## CGe3Si3Sn [P3m1, #156]
SevenNet-0 (machine-learned potential) results
enthalpy of formation: 0.23 eV per atom

## Pb2SiO4 [I4/mmm]
hybrid DFT (HSE06) results
enthalpy of formation: -1.62 eV per atom
expt.: Pb2SiO4 (phase not stated): formation enthalpy = -1309 kJ/mol (crystalline state)

## InGa2Al3N6 [P3m1]
DFT-LDA results
remark: doubtful: it includes the strain energy of another functional's geometry
enthalpy of formation: -1.11 eV per atom

## Al2AsGa3Sb4 [Imm2, #44]
AM05 results
remark: doubtful: it includes the strain energy of another functional's geometry
enthalpy of formation: -0.14 eV per atom

## Ta2V3Mo [R-3m]
DFT (r2SCAN) results
enthalpy of formation: -0.18 eV per atom

## Rb4SeTe [R-3m, #166]
MACE-MPA-0 (machine-learned potential) results
enthalpy of formation: -1.05 eV per atom

## Ba3MgO [Pm-3m]
DFT (r2SCAN) results
enthalpy of formation: -1.14 eV per atom

## Sc3GaO [Pmmm]
rev-vdW-DF2 results
enthalpy of formation: -1.55 eV per atom

## Cs2GaInSe4 [C2, #5]
optB88-vdW results
enthalpy of formation: -0.98 eV per atom

## Cu4HfY [P4/mmm, #123]
WC results
enthalpy of formation: -0.13 eV per atom

## CrSn2 [P6_222, #180]
DFT (r2SCAN) results
remark: not the ground state
enthalpy of formation: 0.30 eV per atom

## Ag4Mg3Ti [P4/mmm, #123]
DFT-LDA results
enthalpy of formation: -0.16 eV per atom

## BeCdSi2P4 [I-4]
DFT (r2SCAN) results
enthalpy of formation: -0.32 eV per atom

## AlRhSr2 [R3m, #160]
PET-OMat-S (machine-learned potential) results
enthalpy of formation: -0.45 eV per atom

## ScTi3N4 [Cmmm]
OFR2 results
enthalpy of formation: -2.03 eV per atom

## BaO8P2Ti [P-3m1, #164]
hybrid DFT (HSE06) results
enthalpy of formation: -2.93 eV per atom

## BaIn4GeSi2 [P4/mmm]
DFT (r2SCAN) results
enthalpy of formation: -0.07 eV per atom

## Ir2S4Zn [Fd-3m, #227]
DFT (r2SCAN) results
enthalpy of formation: -0.66 eV per atom

## Al3Cd2La6Zn [Cmmm, #65]
PET-MAD-S 1.6 (machine-learned potential) results
enthalpy of formation: -0.36 eV per atom

## trigonal LiNbO3
hybrid DFT (HSE06) results
enthalpy of formation: -2.72 eV per atom
expt.: formation enthalpy = -1342 kJ/mol (rhombohedral, powder, 298 K, oxide melt solution calorimetry with thermochemical cycle)

## C3MoSiTi [P3m1, #156]
LAK results
remark: doubtful: it includes the strain energy of another functional's geometry
enthalpy of formation: 0.03 eV per atom

## Mg5PdSn [P4/mmm, #123]
BLYP results
enthalpy of formation: -0.38 eV per atom

## Cd3Zn5S8 [P3m1]
DFT (PBEsol) results
enthalpy of formation: -0.73 eV per atom

## HgTiO3 [R-3]
MACE-MPA-0 (machine-learned potential) results
enthalpy of formation: -2.03 eV per atom

## Ag2AlIn5 [I4/mmm, #139]
DFT (r2SCAN) results
enthalpy of formation: 0.11 eV per atom

## Bi2In2Si [C2/m, #12]
hybrid DFT (HSE06) results
enthalpy of formation: 0.28 eV per atom

## AlAs2Ga2P [Cm, #8]
MS-PBEl results
remark: doubtful: it includes the strain energy of another functional's geometry
enthalpy of formation: -0.44 eV per atom

## AcNaSeSr2Te3 [Pm, #6]
DFT-LDA results
enthalpy of formation: -1.63 eV per atom

## As2In6PSb3 [C2/m, #12]
DFT-LDA results
remark: doubtful: it includes the strain energy of another functional's geometry
enthalpy of formation: -0.03 eV per atom

## As2B3Sb [P-4m2, #115]
DFT-LDA results
enthalpy of formation: 0.13 eV per atom

## S2TeZn3 [I-4m2, #119]
DFT (PBEsol) results
enthalpy of formation: -0.62 eV per atom

## Al4As3P [P-4m2, #115]
r2SCAN-L results
enthalpy of formation: -0.63 eV per atom